Simulation summary

With rev-vdW-DF2, we obtain for GeBi₃SbTe₇ in P3m1 a volume of 34.0 Å³ per atom.

With PBE, we obtain for TiCoIrAl in P4mm a Drude plasma energy (along c) of 3.453 eV, a resistivity times mean free path, ρλ (mean over directions) of 18.34 10⁻¹⁶ Ω m², a resistivity times mean free path, ρλ (in the basal plane) of 20.94 10⁻¹⁶ Ω m² and a resistivity times mean free path, ρλ (along c) of 14.68 10⁻¹⁶ Ω m².

With PET-OMAD-S (machine-learned potential), we obtain for K₂TiCl₄Br₂ in Imm2 a lowest optical phonon at the zone centre (negative if imaginary) of -30.61 cm⁻¹.

With MACE-MPA-0 (machine-learned potential), we obtain for ZrCo₂ in Fd3̄m a volume of 13.9 Å³ per atom. Experimentally, ZrCo2 (Fd-3m) has a volume of 13.89 Å³/atom (diffraction).

With PBE, we obtain for CaZnO₂ in Cm a calculated band gap of 1.90 eV.

Calculations on a freestanding sheet of Nb₄Te₃SSe₄ (uniaxial strain εxx = +1.6%, x ∥ shortest lattice vector) with LDA yield a mean distance to the nearest neighbour of 2.564 Å, a height between the outermost atoms of 3.538 Å, a shortest distance from Se to its first shell of neighbours of 2.552 Å, a longest distance from Se to its first shell of neighbours of 2.591 Å and a transverse strain in the plane of -0.152 %.

With SevenNet-0 (machine-learned potential), we obtain for ScNbFe4 in F-43m a volume of 13.5 Å³ per atom.

With PBE+U, we obtain for CoTiSbO₆ in P4₂nm a largest spin moment on one atom of 3.100 μB.

Calculations on ZnSiO₃ in Imm2 (input structure: Imm2) with PBEsol yield a hole mass (harmonic mean over directions) of 0.973 m_e, a shear modulus (Hill average) of 92.76 GPa, a Young's modulus (Hill average) of 243.0 GPa, a Poisson's ratio (Hill average) of 0.310 and a longitudinal speed of sound in a polycrystal of 7.911 km/s.

With PBE, we obtain for HgZnSe₂ in P3m1 (P3m1 atomic arrangement with 25% mixed pairs) a lattice constant a of 4.231 Å, a lattice constant c of 13.99 Å, a density of 6.491 g/cm³ and a mean distance to the nearest neighbour of 2.564 Å.

Calculations on MgZnO₂ in R3̄m (+2.4% [0001] uniaxial strain) with PBEsol yield a hole mass (harmonic mean over directions) of 1.060 m_e.

With r2SCAN, we obtain for InGa₂AlO₆ in Cm a volume of 11.2 Å³ per atom.

With MACE-MPA-0 (machine-learned potential), we obtain for Te₂MoO₉ in P3̄m1 a lowest optical phonon at the zone centre (negative if imaginary) of -139.8 cm⁻¹.

Calculations on RbBr in P6₃/mmc with PBEsol yield a static dielectric constant of 4.0. In experiments on RbBr (NaCl structure, Fm-3m), the static permittivity is 4.87 (300 K, 500 Hz to 20 MHz).

Calculations on In2PAs in P3m1 (P3m1 order with 25% unlike pairs) with PET-OMat-S (machine-learned potential) yield a volume of 28.0 Å³ per atom.

With PBE, we obtain for TiSiO4 in C2 (+1.5% biaxial strain in the (100) plane, other dimensions held) a mean distance to the nearest neighbour of 1.709 Å, a shortest distance from Ti to its first shell of neighbours of 1.816 Å and a longest distance from Ti to its first shell of neighbours of 1.830 Å.

Calculations on InWO3 in Pm-3m (started as R-3c) with PBEsol yield a density of 9.260 g/cm³, a mean distance to the nearest neighbour of 2.145 Å, a lattice constant a of 3.961 Å and a shortest distance from W to another atom of 1.981 Å.

Calculations on MnP-type CrP with PBEsol yield a volume of 11.7 Å³ per atom. As measured, it has a volume of 12.47 Å³/atom (diffraction).

With PET-OMat-S (machine-learned potential), we obtain for Ag₅CuSn₂ in Pm (-3.6% [001] uniaxial strain) a volume of 18.6 Å³ per atom.

With B3LYP, we obtain for GaAlO₃ in R3m (+2% isotropic strain within the (0001) plane) a calculated smallest direct gap of 4.476 eV. Experimentally, GaAlO3 (alloy, R-3c) has a band gap of 6.45 eV (film, XPS energy-loss onset).

With MACE-MPA-0 (machine-learned potential), we obtain for ilmenite NaSbO₃ in R3̄ a volume of 13.4 Å³ per atom. Experiment gives it a volume of 12.92 Å³/atom (diffraction).

Calculations on orthorhombic TiNiSi in Pnma (+3% biaxial strain in the (100) plane) with PET-MAD-S 1.6 (machine-learned potential) yield an energy relative to the unstrained cell of 20.83 meV/atom and a mean in-plane stress, positive in tension of 8.214 GPa.

Calculations on 1T-HfSe₂ (+0.75% isotropic strain within the (0001) plane) with SevenNet-0+D3(BJ) (machine-learned potential) yield a lowest optical phonon at the zone centre (negative if imaginary) of 99.17 cm⁻¹.

With PBE, we obtain for TaSi₂C₃ in P3m1 (+3% uniaxial deformation along [0001], cell otherwise fixed) a calculated band gap of 0.00 eV.